First-principles data

Compound; Symmetry; System; experiment; Functional; Remark; Result
trigonal Co2RuSi4W2; P3m1; -; -; HSE06 hybrid DFT; -; formation energy -0.15 eV/atom
TaMo6Cr; C2/m; C2/m order; -; HSE12s; doubtful: it includes the strain energy of another functional's geometry; energy relative to the Cmmm order -20.48 meV/atom
tetragonal Fe2InMn; P4/mmm; -; -; DFT-LDA; -; "density of states within about 0.2 eV of the Fermi level 1.039 states/eV per atom; mean Fermi velocity 2.551 10⁵ m/s; spin polarisation near the Fermi level 15.50 %; shear modulus (Hill average) 66.03 GPa; Young's modulus (Hill average) 174.5 GPa; elastic constant C11 204.7 GPa"
orthorhombic CaMnO2; Pmmn; at 2 GPa; -; PBEsol+SOC; -; "largest spin moment on one atom 4.425 μB; largest orbital moment on one atom, in size 0.001 μB"
PtIrCu2Al6; P3m1; -; -; vdW-DF-cx; -; density of states within about 0.2 eV of the Fermi level 0.209 states/eV per atom
tetragonal ordered Al2BiSe0.5S0.5; I-4m2; -; -; GGA-PBEsol; -; density of states within about 0.2 eV of the Fermi level 0.284 states/eV per atom
monoclinic Mo5Sc; C2/m; -; -; HSE06 hybrid DFT; -; calculated band gap 0.00 eV
Fe2P-type Pt2Ge; P-62m; -; -; MACE-MPA-0 (machine-learned potential); -; bulk modulus 193 GPa
monoclinic ordered WAl0.5In0.5S4; C2/m; C2/m order with 0% unlike pairs; -; r2SCAN meta-GGA; -; energy relative to the Cm order 9.868 meV/atom
monoclinic BaCdSe4Ti; P2_1/m; +1% biaxial strain in the (100) plane; -; GGA-PBEsol; -; "hole mass (harmonic mean over directions) 0.924 m_e; energy relative to the unstrained cell 0.617 meV/atom; mean in-plane stress, positive in tension 0.375 GPa"
hexagonal GePdTi; P-62m; -; volume = 15.52 Å³/atom (293 K, diffraction); GGA-PBEsol; -; volume 15.2 Å³/atom
orthorhombic AgAlInSc; Pmmm; -; -; r2SCAN meta-GGA; -; calculated band gap 0.00 eV
CsAlAsH; P3m1; +2.4% biaxial strain in the (0001) plane, other dimensions held; -; HSE06 hybrid DFT; -; mean electron effective mass 0.18 m_e
MnFeSi2; Fm-3m; -; -; PET-OMat-S (machine-learned potential); -; "longitudinal speed of sound in a polycrystal 7.322 km/s; transverse speed of sound in a polycrystal 3.797 km/s; elastic Debye temperature 573.9 K"
orthorhombic Pb2SSe2Sn; Imm2; -; -; r2SCAN meta-GGA; -; formation energy -0.59 eV/atom
tetragonal Fe2MnNi4Pt; P4/mmm; -; -; GGA-PBEsol; -; "density of states within about 0.2 eV of the Fermi level 0.984 states/eV per atom; spin polarisation near the Fermi level -12.68 %; largest spin moment on one atom 2.893 μB; orbital moment of the most magnetic element 0.006 μB; shear modulus (Hill average) 94.86 GPa; Young's modulus (Hill average) 245.9 GPa"
trigonal Co2Mo3NiSi3; P3m1; +1% uniaxial strain along [1-100]; -; AM05; -; density of states within about 0.2 eV of the Fermi level 0.616 states/eV per atom
tetragonal Ni7Pd5Sc2Ti2; I-42m; +1.5% biaxial strain in the (001) plane; -; r2SCAN meta-GGA; -; calculated band gap 0.00 eV
tetragonal BiS4SbY4; P4/mmm; -; -; HSE06 hybrid DFT; -; density of states within about 0.2 eV of the Fermi level 0.403 states/eV per atom
rhombohedral CrHfN4Ti2; R3m; -; -; r2SCAN meta-GGA; -; net magnetic moment 0.29 μB/atom
rhombohedral CrF6Ra; R-3m; -; -; LDA+SOC; -; net magnetic moment 0.25 μB/atom
Rh2Pd3Pt3; C222; -; -; PET-OMAD-S (machine-learned potential); without LO-TO splitting; highest zone-center phonon frequency 231 cm-1
tetragonal ordered Ba1.5Ca0.5Ag2SeTeF2; I4mm; -; -; SCAN+rVV10; -; formation energy -2.19 eV/atom
C6H9N3O2; P21; -; -; HSE06+D3(BJ); -; calculated band gap 5.55 eV
tetragonal ordered Sn0.625Ge0.375O; I4mm; -; -; r2SCAN meta-GGA; -; "onset of strong absorption (10 per μm) 2.675 eV; reflectance at 589 nm 25.30 %; refractive index at 589 nm 3.024; extinction coefficient at 589 nm 0.025; refractive index at 193 nm 1.420; extinction coefficient at 193 nm 1.494"
triclinic As3Cd2PPbSn; P1; -; -; GGA-PBEsol; -; longest distance from Sn to its first shell of neighbours 2.627 Å
NaFeF3; Cmcm; -; NaFeF3 (Pnma): ordered moment = 4.246 μB (for Fe, 2 K, neutron powder diffraction); DFT-LDA; -; "density of states within about 0.2 eV of the Fermi level 0.721 states/eV per atom; spin polarisation near the Fermi level -100 %; largest spin moment on one atom 3.593 μB"
rhombohedral InMg2MoO6; R3; -; -; DFT-LDA; -; largest spin moment on one atom 0.690 μB
fluorite-type PtSn2; Fm-3m; -0.75% biaxial strain in the (111) plane; unstrained PtSn2 (Fm-3m): volume = 22.19 Å³/atom (diffraction); PET-OMat-S (machine-learned potential); -; volume 23.3 Å³/atom
monoclinic Bi2Cu2O7; C2/m; -; -; r2SCAN meta-GGA; -; calculated band gap 0.00 eV
triclinic ordered Hf0.75Zr0.25O2; P-1; -; -; GGA-PBEsol; -; formation energy -3.57 eV/atom
orthorhombic BrCl3Fr3Rb; Amm2; on the lattice of Fr3KBrCl3; -; r2SCAN meta-GGA; -; "onset of strong absorption (10 per μm) 5.816 eV; reflectance at 589 nm 6.060 %; refractive index at 589 nm 1.653; extinction coefficient at 589 nm 0.000; refractive index at 193 nm 1.998; extinction coefficient at 193 nm 0.268"